Calculated properties

compound & symmetry & functional & result & measured \\
\hline
VTiC$_2$ & P4/mmm & SCAN & density of states within about 0.4 eV of the Fermi level 0.404 states/eV per atom & - \\
B-divanadium pentoxide & C2/c & PET-OMat-S+D3(BJ) (machine-learned potential) & volume 10.4 Å³/atom & V2O5 (Pmmn): volume 12.91 Å³/atom (diffraction) \\